First-principles data

r²SCAN run on YAlSe₃ [Pm, no. 6] finished: D_calc = 4.12 g/cm3, energy relative to competing phases = 16 meV per atom, cohesive energy (E_coh) = 4.65 eV/atom
r²SCAN run on Y₃Sb [P4₂/n, no. 86] finished: average volume per atom = 30.0 Å³/atom
HSE06 run on Y₇MnAl₂₄O₄₈ [P1, no. 1] finished: theoretical band gap Eg = 2.99 eV
r2SCAN+U+rVV10 run on NaGdTiO₄ [Pbcm, no. 57] finished: D_calc = 5.53 g/cm3, energy relative to competing phases = 12 meV per atom
DD-r2SCANH with spin-orbit coupling run on HfO2 [Pca21] finished: DD-r2SCANH minimum direct gap minus fundamental gap = 0.28 eV
r²SCAN run on Sr2Rh [P-3m1] finished: D_calc = 4.04 g/cm3, energy relative to competing phases = 132 meV per atom, cohesive energy (E_coh) = 3.08 eV/atom, DOS at the Fermi level = 0.54 per eV per atom
r²SCAN run on ScZr₂N₂(010) slab [Immm, no. 71] finished: γ_surf = 1.59 J m⁻²
r2SCAN+rVV10 run on EuTl₃ [P6₃/mmc, no. 194] finished: bulk modulus = 41 GPa
GW (G0W0@r2SCAN) run on Ag₃Hg₂In₃Te₈ [P4̄, no. 81], start: r²SCAN finished: theoretical band gap Eg = 0.52 eV
r²SCAN run on Sc9Al3N2 [P-3m1] finished: bulk modulus = 93 GPa
r²SCAN run on Sr₁₅CaY₈Ta₈O₄₈ [I4̄, no. 82] finished: D_calc = 6.31 g/cm3, energy relative to competing phases = 11 meV per atom, cohesive energy (E_coh) = 6.72 eV/atom
r²SCAN run on Ti8C3N4 [C2/m] finished: average volume per atom = 10.4 Å³/atom
r2SCAN+D4 run on HfTaSe₄(100) slab [C2/m, no. 12] finished: electron work function = 4.95 eV
PBEsol run on Ti₂TaC₂ [C2/c, no. 15] finished: modulus of rigidity = 136 GPa, modulus of elasticity in tension = 334 GPa
r2SCAN, against HSE06's band edges run on Zn₂SiO₄ phase II, chlorine at an interstitial site finished: depth of the donor charge transition level from the CBM = 2.15 eV, EA − EV = 2.58 eV, distance of the deepest charge transition level from the closer band edge = 2.15 eV
r2SCAN+U run on NiO(OH) [Cm, no. 8] finished: D_calc = 4.64 g/cm3, energy relative to competing phases = 45 meV per atom; vs lab value: NiO(OH) (β): density 4.62 g/cm³ (powder, X-ray diffraction)
r²SCAN run on La₂ZnSi [P2₁/m, no. 11] finished: mean formation energy of a set of vacancies = 1.72 eV
r²SCAN run on MgZr6Pb [P-6m2] finished: bulk modulus = 92 GPa
an optimally tuned hybrid (PBE-based, with a spin-orbit correction) run on In₃AlN₄ [Cm, no. 8] finished: offset of the lowest direct gap above the band gap, calculated with the optimally tuned hybrid = 0.00 eV
r2SCAN+rVV10 run on Sr₂GaTaO₆ [I4/m, no. 87] finished: average volume per atom = 12.2 Å³/atom; vs lab value: volume 12.27 Å³/atom (298 K, diffraction)
r2SCAN+rVV10 run on Rb2CuTaTe4 [Fddd] finished: ΔHf = -0.74 eV/atom
RPBE run on C38-type MnAlGe(001) slab (remark: on (001), next to Al and Ge) finished: dissociative adsorption barrier of gas-phase H₂ (RPBE) = 0.56 eV, RPBE transition-state energy for H₂ dissociation = 0.56 eV, final-state energy EFS for H₂ dissociation (adjacent fragments, RPBE) = -0.10 eV
r²SCAN run on CuMgInTe₃(201) slab [Cm, no. 8] (remark: may be polar) finished: γ_surf = 0.40 J m⁻²
r2SCAN, against HSE06's band edges run on Na₂CS₃ [C2/c, no. 15], sodium vacancy finished: EA − EV = 0.94 eV, distance of the deepest charge transition level from the closer band edge = 0.94 eV